DFT results

crystal; symmetry; theory; remark; result; measured
Cd5Zn2Se3Te4; Imm2; PBEsol; -; volume 23.9 Å³/atom; -
CsRb2BiO4; #121; PBEsol; without LO-TO splitting; highest zone-center phonon frequency 611 cm-1; -
CaF2; P63/mmc; SevenNet-0 (machine-learned potential); -; volume 12.7 Å³/atom; CaF2 (Fm-3m): volume 13.59 Å³/atom (diffraction)
Ir3Ga; #225; PBEsol; -; formation energy 0.23 eV/atom; -
Zr2Ta2C3; C2/m; MACE-MPA-0 (machine-learned potential); without LO-TO splitting; highest zone-center phonon frequency 652 cm-1; -
HfMnRhFe; #93; PBEsol; -; "density of states within about 0.4 eV of the Fermi level 0.877 states/eV per atom; spin polarisation near the Fermi level 47.81 %; largest spin moment on one atom 3.173 μB; energy relative to the F-43m order 32.12 meV/atom"; -
Tl2GeClBr3; #71; PBEsol; -; "lowest optical phonon at the zone centre (negative if imaginary) -28.88 cm⁻¹; reflectance at 589 nm 25.65 %; refractive index at 589 nm 2.996; extinction coefficient at 193 nm 1.514; onset of strong absorption (10 per μm) 1.698 eV"; -
Sr2ZnGeN; P21/m; r2SCAN; -; volume 23.3 Å³/atom; -